monoclinic thorium dicarbide by rVV10 → volume 16.1 Å³/atom; vs expt.: volume 14.69 Å³/atom (diffraction)
chalcopyrite ZnSnP2 (I-42d) by HSEsol → static permittivity 11.8; vs expt.: static permittivity 10 (chalcopyrite, 300 K)
V5Si3 (I4/mcm) by r2SCAN+D3 → spin moment of V 0.00 μB
cotunnite-type barium dihydride by revPBE → energy of formation -0.45 eV/atom; vs expt.: formation enthalpy -41 kcal/mol (orthorhombic)
A15 IrV₃ by HSE06+D3 → energy of formation -0.62 eV/atom
bcc caesium by vdW-DF3-opt2 → net moment 0.00 μB/atom
kagome-staircase nickel orthovanadate by LAK → isotropic shear modulus 68.6 GPa, isotropic Young's modulus 177 GPa, isotropic Poisson's ratio 0.289, elastic constant C11 223 GPa, elastic constant C12 94.1 GPa, elastic constant C13 90.6 GPa
KSb (#14), geometry: r2SCAN-rVV10 by G₀W₀@HSE06 → calculated least direct gap 1.65 eV; vs expt.: band gap 0.9 eV
olivine lithium nickel phosphate by MS2 → lattice constant a 9.988 Å, lattice constant b 5.833 Å, lattice constant c 4.664 Å; vs expt.: a = 10.02 Å (olivine, orthorhombic Pnma, Pnma setting, on the paper's own axes)
cuprous hydride (#186) by r2SCANh → lattice constant a 2.837 Å, lattice constant c 4.542 Å; vs expt.: a = 2.893, c = 4.614 Å (wurtzite)
CaF2 (Fm-3m) by r2SCAN0 (remark: of the electrons alone, at long wavelengths) → refractive index 1.44, birefringence 0.000; vs expt.: refractive index 1.43 (typical value); CaF2 (Fm-3m): size of the birefringence 0.0025 (evaporated film, from columnar microstructure, optic axis normal to film)
L10 FePt (P4/mmm) by HSEsol → net moment 1.84 μB/atom; vs expt.: net moment 1.7 μB/atom
perovskite lanthanum scandium oxide by r2SCANh → volume 13.3 Å³/atom; vs expt.: volume 13.31 Å³/atom (diffraction)
cubic potassium metatantalate by revPBE → electronic permittivity 5.41; vs expt.: electronic permittivity 4.592
barium nickel tantalate (#164) by hybrid DFT (HSE06) (remark: of the electrons alone, at long wavelengths) → refractive index 2.08, birefringence 0.0136
diopside (calcium magnesium disilicate) by optB88-vdW → elastic constant C33 264 GPa, elastic constant C44 79.6 GPa, elastic constant C66 74.9 GPa
AlB2-type hafnium diboride (#191) by hybrid DFT (HSE06) → elastic constant C33 479 GPa, elastic constant C44 279 GPa, elastic constant C66 288 GPa
full-Heusler FeCo₂Ge by OFR2 → lattice constant a 5.672 Å; vs expt.: a = 5.743 Å
stibnite Sb2S3 (Pnma) by DFT (PBEsol) → bulk modulus 30 GPa; vs expt.: bulk modulus 27.2 GPa (300 K, synchrotron powder XRD)
Zn2In2S5 (R3m) by r2SCANh → calculated band gap 0.81 eV; vs expt.: band gap 2.65 eV (IIIa, 77 K, direct, E perpendicular to c, reflection)
cubic cesium sodium iron chloride by r2SCAN+D4 → calculated band gap 1.67 eV; vs expt.: band gap 2.48 eV (cubic ordered double perovskite, single crystal, 90 K, optical absorption)
MnP-type platinum monosilicide by hybrid DFT (HSE06) → lattice constant a 5.625 Å, lattice constant b 3.567 Å, lattice constant c 5.955 Å; vs expt.: a = 5.595, b = 3.603, c = 5.932 Å (diffraction, on the paper's own axes)
α-uranium disilicide by vdW-DF3-opt2 → energy of formation -0.30 eV/atom; vs expt.: formation enthalpy -131 kJ/mol, or -0.451 eV/atom (direct-reaction calorimetry)
Mg₁₀Si₃O₁₈H₄ (#34) by vdW-DF3-opt2 → bulk modulus 144 GPa; vs expt.: Mg10Si3O18H4 (superhydrous phase B, Pnnm): bulk modulus 132 GPa (300 K)
lutetium lithium fluoride (#88) by vdW-DF3-opt2 → calculated band gap 7.28 eV; vs expt.: band gap 10.4 eV (scheelite, single crystal)
holmium ferrite (#62) by RPBE → electronic permittivity 9.99
orthorhombic trichromium dicarbide by AM05 → isotropic shear modulus 190 GPa, isotropic Young's modulus 482 GPa, isotropic Poisson's ratio 0.271, elastic constant C11 541 GPa, elastic constant C12 242 GPa, elastic constant C13 247 GPa; vs expt.: shear modulus 182 GPa (polycrystal, ultrasonic interferometry), Young's modulus 400 GPa, Poisson's ratio 0.28
aragonite calcium carbonate (#62) by HSE06+D3 → static permittivity 9.0; vs expt.: static permittivity 8.67 (aragonite, at 1 MHz)
cyanospinel potassium cadmium cyanide by vdW-DF3-opt2 → bulk modulus 18 GPa
ZnTmCsTe₃ (#63) by optB88-vdW → energy of formation -1.14 eV/atom
pyrite-type osmium(IV) sulfide, at the r2SCAN geometry by G₀W₀@r2SCAN → calculated band gap 0.47 eV; vs expt.: optical gap 2.0 eV (pyrite, polycrystal)
tetragonal BaTiO3 (P4mm), on the r2SCAN structure by DD-RSH-CAM with spin-orbit coupling → calculated band gap 4.28 eV; vs expt.: band gap 3.3 eV (perovskite, approximate)